DFT results

Formula  Space group  System  measured  Theory  Result
TiFe2Al  P4/mmm  -  -  PET-OMat-S (machine-learned potential)  lowest zone-center optical phonon frequency (negative if imaginary) 194.0 cm⁻¹
Fe5Al3  Im-3m  -1% biaxial strain in the (001) plane  -  MEAM (force field)  E(ε) − E(0) 1.080 meV per atom; average in-plane normal stress (+ tensile, − compressive) -1.311 GPa
MnAcTeO6  P312  -  -  r2SCAN meta-GGA  net spin moment 0.44 Bohr magnetons per atom
Pt7Cr3  C2/m  -  Cr0.3Pt0.7 (phase not stated): saturation moment per atom 0.52 μB (20 K, ordered alloy)  HSE06 hybrid DFT  net spin moment 0.96 Bohr magnetons per atom
NbCo  Pm-3m  -  -  r2SCAN meta-GGA  N(E) within ~0.2 eV of E_F 0.394 states/eV per atom; Fermi-surface average of v_F 5.379 10⁵ m/s; spin polarisation near the Fermi level 28.69 %; maximum atom-resolved spin moment 1.684 μ_B
Fe2AgSbTe4  Aem2  -2.4% (001) biaxial strain  -  SevenNet-0 (machine-learned potential)  E(ε) − E(0) 2.324 meV per atom; average in-plane normal stress (+ tensile, − compressive) -0.409 GPa
Fe5CrSi2  I4/mmm  -  -  PET-OMat-S (machine-learned potential)  incompressibility 179 GPa
cadmium telluride (CdTe)  R-3m  -  CdTe (F-43m): volume 34.01 Å³/atom (diffraction)  PET-OMAD-S+D3(BJ) (machine-learned potential)  cell volume per atom 29.0 Å³/atom
CrZr4CN4  Imm2  -  -  DFT (PBEsol)  net spin moment 0.21 Bohr magnetons per atom
CaSbO3  C2/m  lattice parameters set to BaSbO3 values  -  DFT (PBEsol)  incompressibility 79 GPa
Sn4Ir5Hf  P4/mmm  -  -  PET-OMat-S (machine-learned potential)  cell volume per atom 17.7 Å³/atom
TcRb3O4  I-42m  +1% [100] uniaxial strain  -  r2SCAN meta-GGA  electron effective mass m* 1.67 mₑ